Calculated properties

At the r²SCAN level, MgNi<sub>2</sub> [Fd-3m] shows a volume per atom of 12.7 Å³/atom. Measurements on MgNi2 (P63/mmc) find a volume of 13.29 Å³/atom (diffraction).

According to r²SCAN, AgCdGaTe<sub>3</sub> [P1] (Cm-type order, 71% pairs of dissimilar atoms) has a volume per atom of 32.2 Å³/atom.

At the MEAM (force field) level, Pt<sub>2</sub>Al<sub>3</sub> [P-3m1] (+2.4% [0001] uniaxial strain) shows a volume per atom of 16.4 Å³/atom.

At the rVV10 level, C<sub>6</sub>H<sub>12</sub> [P2<sub>1</sub>/c] (at 3 GPa) shows a volume per atom of 6.3 Å³/atom. In the lab, C6H12 (P21/c) at ambient pressure shows a volume of 8.02 Å³/atom (110 K, diffraction).